formula, symmetry, system, method, remark, result, lab value
CdK2P2Rb2, R-3m, -, HSE, -, computed maximum bandgap in the neighbourhood of the Fermi energy 1.360 eV; computed E_gap (HOMO-LUMO) 1.360 eV, -
rutile SnO2, P42/mnm, "Ag substituting for Sn, 1 in 8", HSE, "doubtful: a missing or small moment may come from starting with too little spin, or none", computed maximum bandgap in the neighbourhood of the Fermi energy 1.065 eV; computed E_gap (HOMO-LUMO) 0.000 eV; total spin moment ms of the cell 0.000 Bohr magnetons; highest spin moment of any atom 0.000 Bohr magnetons, undoped SnO2 (P42/mnm): band gap = 3.6 eV (bulk)
H2FePO5, C2/c, -, LDA+U+SOC, not the ground state, computed maximum bandgap in the neighbourhood of the Fermi energy 1.597 eV; computed E_gap (HOMO-LUMO) 1.597 eV, -
B2CuO6Sr2, P21/c, "neutral O vacancy (site 1 of 3), supercell of 44 atoms", HSE, doubtful, computed maximum bandgap in the neighbourhood of the Fermi energy 2.558 eV, -
CaMg2PBi, P3m1, -, r²SCAN, -, computed maximum bandgap in the neighbourhood of the Fermi energy 1.022 eV; computed E_gap (HOMO-LUMO) 1.022 eV, -
Tl3AsSe3, R3m, "neutral Se interstitial, 28-atom cell", rev-vdW-DF2, -, computed maximum bandgap in the neighbourhood of the Fermi energy 0.859 eV; computed E_gap (HOMO-LUMO) 0.859 eV, undoped Tl3AsSe3 (R3m): band gap = 1.3 eV
Ba2O6TiZr, Fm-3m, "neutral interstitial F atom, supercell of 30 atoms", r²SCANh, -, computed maximum bandgap in the neighbourhood of the Fermi energy 2.788 eV; computed E_gap (HOMO-LUMO) 2.788 eV; total spin moment ms of the cell 1 Bohr magnetons; highest spin moment of any atom 0.593 Bohr magnetons, "undoped Ba2O6TiZr (alloy, Pm-3m): band gap = 3.3 eV (diffuse reflectance)"
BeSb2Si, I-42d, "Ge on the Si site, 10% Ge substitution", r²SCAN, -, computed maximum bandgap in the neighbourhood of the Fermi energy 0.536 eV; computed E_gap (HOMO-LUMO) 0.536 eV, -
CN4Si2, Aea2, "Ir on the Si site, 25% Ir substitution", rev-vdW-DF2, -, computed maximum bandgap in the neighbourhood of the Fermi energy 1.934 eV; computed E_gap (HOMO-LUMO) 0.000 eV, -
antifluorite GeMg2, Fm-3m, "S on the Ge site, 25% S substitution", r²SCAN, -, computed maximum bandgap in the neighbourhood of the Fermi energy 0.277 eV; computed E_gap (HOMO-LUMO) 0.000 eV, "undoped GeMg2 (antifluorite, Fm-3m): band gap = 0.54 eV (298 K, indirect)"
Ge3Si2, I41/amd, "neutral interstitial H atom, supercell of 30 atoms", HSE, -, computed maximum bandgap in the neighbourhood of the Fermi energy 0.482 eV; computed E_gap (HOMO-LUMO) 0.000 eV, "Si0.4Ge0.6 (alloy, amorphous): optical gap = 1.41 eV (film, hydrogenated alloy)"
As5Ga3In2, Cm, -, r²SCAN, -, computed maximum bandgap in the neighbourhood of the Fermi energy 0.385 eV; computed E_gap (HOMO-LUMO) 0.385 eV, "Ga0.6In0.4As (alloy, F-43m): band gap = 0.9 eV (polycrystal, direct, n-type, extrapolated to 0 K, optical absorption)"